Calculated properties

According to r2SCAN+rVV10, ZnGeTe5 (I-4) (remark: without LO-TO splitting) has a highest zone-center phonon of 233 cm⁻¹.
According to r2SCAN+rVV10, Rb3Au3As2 (R-3m) (remark: without LO-TO splitting) has a highest zone-center phonon of 223 cm⁻¹.
At the r2SCAN level, Rb2NaTlF6 (Fm-3m) (remark: without LO-TO splitting) shows a highest zone-center phonon of 491 cm⁻¹.
According to r2SCAN, potassium tetrasilicate (P2_12_12_1) (remark: without LO-TO splitting) has a highest zone-center phonon of 1169 cm⁻¹. Measurements on K2Si4O9 (P-1) find a highest zone-centre phonon of 1154 cm⁻¹ (powder, micro-Raman).
At the r2SCAN+rVV10 level, SnBrF (Aem2) (remark: without LO-TO splitting) shows a highest zone-center phonon of 317 cm⁻¹.
According to r2SCAN, K2NbO3(OH) (Pc) (remark: without LO-TO splitting) has a highest zone-center phonon of 3831 cm⁻¹.
According to r2SCAN+rVV10, potassium uranate (I4/mmm) (remark: without LO-TO splitting) has a highest zone-center phonon of 691 cm⁻¹.
According to r2SCAN, Ba2OBr2 (Ibam) (remark: without LO-TO splitting) has a highest zone-center phonon of 406 cm⁻¹.